First-principles data

anatase-type zirconium(IV) oxide | DFT (PBE) | lowest optical phonon at the zone centre (negative if imaginary) 132.8 cm⁻¹ | mean electronic relative permittivity 4.437 | long-wavelength refractive index (mean over directions) 2.107 | birefringence (extraordinary less ordinary index) -0.048; vs experimental value: ZrO2 (baddeleyite, P21/c): size of the birefringence 0.07 (single crystal, at 589 nm); ZrO2 (phase not stated): electronic permittivity 4.8 (from refractive index squared), refractive index 2.2 (at 633 nm)
trigonal Cd3S2Te (space group P3m1), biaxially strained by -1% in the (0001) plane | HSE06 hybrid DFT | calculated smallest direct gap 0.508 eV
orthorhombic Fe7Ni intermetallic (space group Cmmm) | MACE-MPA-0 (machine-learned potential) | bulk modulus 187 GPa
tetragonal Hf3ZrO8 (hafnium zirconium oxide) (space group P-4m2) | SevenNet-0 (machine-learned potential) | volume 11.4 Å³ per atom
ThRu3Si2 (space group P6/mmm), +3% biaxial strain in the (11-20) plane | PET-OMat-S (machine-learned potential) | volume 17.1 Å³ per atom
tetragonal AgInV2O6 (silver indium vanadium oxide) (space group P4/mmm), external pressure of 8 GPa | DFT (PBEsol) | change in volume -3.510 %
tetragonal InB2P2As (space group I-4m2) | DFT (PBE) (remark: doubtful: it includes the strain energy of another functional's geometry) | formation energy 0.05 eV per atom
hexagonal SnO (tin(II) oxide) (space group P63mc) | rVV10 | energy relative to the Cmce structure 266.6 meV/atom
Na2Li2OSe (space group R-3m) | r²SCAN+D3(BJ) | calculated smallest direct gap 1.835 eV
HfZrNi2Al2 (space group P-62m) | PET-OMat-S (machine-learned potential) | bulk modulus 133 GPa
cubic HgCr2S4 (mercury thiochromite) (space group Fd-3m), +1.5% uniaxial deformation along [001] | CHGNet 0.3.0 (machine-learned potential) | energy relative to the unstrained cell 0.767 meV/atom | uniaxial stress, positive in tension 0.881 GPa
Pb2CuCdO4 (space group P4/mmm), at 1.5 GPa | DFT (PBE) | volume 16.8 Å³ per atom
tetragonal lead(II) titanate (space group P4mm), biaxially strained by +2% in the (110) plane | DFT (PBE) | lattice constant a 3.862 Å | lattice constant c 4.849 Å | density 6.961 g/cm³ | mean distance to the nearest neighbour 1.993 Å | shortest distance from O to its first shell of neighbours 1.734 Å | longest distance from O to its first shell of neighbours 2.005 Å; vs experimental value: unstrained PbTiO3 (P4mm): density 7.78 g/cm³ (ceramic); unstrained PbTiO3 (tetragonal, P4mm): a = 3.902, c = 4.147 Å
MnBO3 (space group R-3c) | DFT (PBE) | volume 9.2 Å³ per atom
Sc7GaN8 (space group R-3m) | PET-OMat-S (machine-learned potential) | lowest optical phonon at the zone centre (negative if imaginary) 70.34 cm⁻¹
orthorhombic W3Mo2 intermetallic (space group Fmmm), ε_biax = -3% in the (001) plane, all other strains zero | PET-MAD-S 1.6 (machine-learned potential) | energy relative to the unstrained cell 46.37 meV/atom | mean in-plane stress, positive in tension -16.46 GPa
hexagonal HfTiC2 (hafnium titanium carbide) (space group P-6m2) | PBEsol+SOC | density of states within about 0.2 eV of the Fermi level 0.128 states/eV per atom
tetragonal HfZrO4 (hafnium zirconate) (space group P-4m2), with the lattice vectors of HfTiO4 | DFT (PBEsol) | calculated smallest direct gap 4.463 eV
trigonal YLiOS (space group P3m1) | MACE-MPA-0 (machine-learned potential) | volume 18.1 Å³ per atom
orthorhombic LiLa4AuO8 (lithium lanthanum gold oxide) (space group Cmmm), +4.5% uniaxial deformation along [001] | r²SCAN+D3(BJ) | energy relative to the unstrained cell 21.41 meV/atom | uniaxial stress, positive in tension 10.75 GPa
monoclinic Sc2InGaO6 (scandium indium gallium oxide) (space group Cm), +0.75% uniaxial deformation along [010] | DFT (PBE) | longest distance from In to its first shell of neighbours 2.302 Å | mean transverse strain 0.049 %
hcp elemental magnesium (space group P63/mmc), biaxially strained by -2.4% in the (11-20) plane | r2SCAN meta-GGA | density of states within about 0.2 eV of the Fermi level 0.340 states/eV per atom | mean in-plane stress, positive in tension -2.043 GPa
rhombohedral WSe2 (tungsten(IV) selenide) (space group R3m), with the lattice vectors of WS2 | rVV10 | mean distance to the nearest neighbour 2.533 Å | mean distance from the Se site to its 3 nearest neighbours 2.533 Å
spinel mercury thioindate | DFT (PBEsol) | volume 23.0 Å³ per atom; vs experimental value: volume 22.57 Å³/atom (diffraction)
AsSbSeTe2, ultrathin sheet | DFT (PBE) (remark: doubtful) | electron affinity 4.62 eV
hexagonal PdNiAs (palladium nickel arsenide) (space group P-62m), +1.2% uniaxial deformation along [11-20] | DFT (PBE) | volume 14.2 Å³ per atom
tetragonal Ba2TiMoO6 (barium titanium molybdenum oxide) (space group P4/mmm) | DFT (PBE) | lattice constant a 4.026 Å | lattice constant c 8.139 Å | density 6.477 g/cm³ | mean distance to the nearest neighbour 2.176 Å | shortest distance from Mo to its first shell of neighbours 2.013 Å | longest distance from Mo to its first shell of neighbours 2.050 Å
tetragonal Eu2NbC2 (europium niobium carbide) (space group P42/mnm) | PBE+U | largest spin moment on one atom 6.780 μB
trigonal Se (space group P3221), +1.6% biaxial strain in the (10-10) plane | HSE06 hybrid DFT | calculated band gap 0.95 eV; vs experimental value: unstrained Se (P3121): band gap 1.8 eV (0 K)
monoclinic Mg2CdCaSe4 (magnesium cadmium calcium selenide) (space group Cm), biaxially strained by +2% in the (001) plane | SevenNet-l3i5 (machine-learned potential) | volume 30.2 Å³ per atom
orthorhombic IrCu2Al3 intermetallic (space group Cmmm), biaxially strained by +1.2% in the (001) plane | DFT-LDA | density of states within about 0.2 eV of the Fermi level 0.248 states/eV per atom | energy relative to the unstrained cell 1.938 meV/atom | mean in-plane stress, positive in tension 1.940 GPa
tetragonal CoNiCu intermetallic (space group I4mm), +0.5% uniaxial deformation along [110] | DFT (PBEsol) | density of states within about 0.2 eV of the Fermi level 0.871 states/eV per atom | mean Fermi velocity 3.246 10⁵ m/s | spin polarisation near the Fermi level -63.71 % | largest spin moment on one atom 1.668 μB | energy relative to the unstrained cell 0.133 meV/atom | uniaxial stress, positive in tension 0.776 GPa